Calculated properties

Q: What does PET-OMAD-S (machine-learned potential) give for TaMo2W in P4/mmm, no. 123?
A: The elastic constant C44 is 78.74 GPa, the Voigt-Reuss-Hill Poisson ratio ν_VRH is 0.335, the longitudinal wave velocity of the polycrystalline aggregate is 5.045 km/s, the shear sound speed (polycrystalline) is 2.511 km/s and the elastic Debye temperature θD is 333.6 K.

Q: What does DFT (PBEsol) give for TiPdPtGa in F-43m (on the lattice of TiPdNiGa)?
A: The frequency of the lowest Γ-point optical mode (negative values denote imaginary frequencies) is 90.34 cm^-1.

Task: estimate the r2SCAN meta-GGA result for WVCN in Pmn2_1, no. 31.
Answer: volume per atom 9.5 Å³/atom

Q: What does mBEEF give for Al2In2P3As in R3m, no. 160 (+2% axial strain along [0001] at fixed cross-section)?
A: The calculated energy band gap is 1.32 eV.

Task: estimate the HSE06 hybrid DFT result for ordered Cs0.5K0.5Cl in R-3m, no. 166.
Answer: calculated energy band gap 4.40 eV

Q: What does rVV10 give for RhAuF4 in Cmmm, no. 65?
A: The calculated energy band gap is 0.00 eV.

Task: estimate the SevenNet-l3i5 (machine-learned potential) result for InRh2Fe in P4/mmm, no. 123 (pressure: 6 GPa) (remark: doubtful: it relaxed to a cell whose proportions differ from the given one's by over 8%; without LO-TO splitting).
Answer: highest optical phonon frequency at Γ 206 cm^-1

Q: What does HSE06 hybrid DFT give for VYN2 in P6_3/mmc, no. 194?
A: The volume per atom is 10.9 Å³/atom.

Task: estimate the DFT (PBEsol) result for AuAs in Imma, no. 74 (remark: doubtful).
Answer: cell parameter along the c axis 4.220 angstrom

Q: What does DFT (PBEsol) give for RhIrPb2N2 in Pmmm, no. 47?
A: The enthalpy of formation is 0.42 eV per atom.

Q: What does HSE06 hybrid DFT give for AlInSc2N4 in P2/m, no. 10?
A: The calculated energy band gap is 2.58 eV.

Task: estimate the DFT (PBEsol) result for Sr2NBr (strontium nitride bromide) in R-3m, no. 166.
Answer: cell parameter a 3.892 angstrom, cell parameter along the c axis 21.83 angstrom, density ρ 4.681 g/cm³, average nearest-neighbor distance 2.764 angstrom and average distance from Sr to its 3 nearest neighbors 2.611 angstrom
In experiments on it, a = 3.932, c = 21.838 Å (diffraction).

Q: What does PET-MAD-S 1.6+D3(BJ) (machine-learned potential) give for Ba2Ag2SeTeBr2 in P4mm?
A: The volume per atom is 29.0 Å³/atom.

Q: What does HSE06 hybrid DFT give for Nb2CaSrB8 in Immm, no. 71?
A: The calculated energy band gap is 0.00 eV.

Q: What does r2SCAN meta-GGA give for BaPbS2 in Pm?
A: The calculated smallest valence-to-conduction band gap at the same k-point is 1.547 eV.

Q: What does DFT-LDA give for CoKO2 in P4/nmm, no. 129 (ε_biax = +2% in the (001) plane, all other strains zero) (remark: not the ground state)?
A: The net spin moment is 1.00 μ_B/atom.

Q: What does HISS give for Ti3VC2N2 in R-3m?
A: The density of states N(E) averaged over approximately EF ± 0.2 eV is 0.257 states/eV per atom.

Task: estimate the MACE-MPA-0 (machine-learned potential) result for PbSnCd2Ge2P2As2 in P1, no. 1 (+1.6% equibiaxial strain in (100)).
Answer: volume per atom 25.2 Å³/atom

Task: estimate the DFT (PBEsol) result for PdFr2H6 in Fm-3m, no. 225 (pressure: 1 GPa).
Answer: ε(0) 5.8

Q: What does r2SCAN meta-GGA give for Rb4TeSeS4 in Cm, no. 8?
A: The me* is 0.59 m_e.

Task: estimate the HSE06 hybrid DFT result for Ag3CuIn2 in Pm (+1.5% shear strain between [001] and [010]).
Answer: calculated energy band gap 0.00 eV

Task: estimate the OFR2 result for Y4PNS2 in P2/m, no. 10.
Answer: volume per atom 19.5 Å³/atom

Q: What does vdW-DF3-opt2 give for NbPt in P4/mmm?
A: The density of states N(E) averaged over approximately EF ± 0.2 eV is 0.608 states/eV per atom and the Fermi-surface average of vF is 6.150 10⁵ m/s.

Task: estimate the r2SCAN meta-GGA result for zinc-blende cadmium telluride in F-43m, no. 216 (uniaxially strained by +3% along [001]).
Answer: volume per atom 35.5 Å³/atom
Experiment gives unstrained CdTe (F-43m) a volume of 34.01 Å³/atom (diffraction).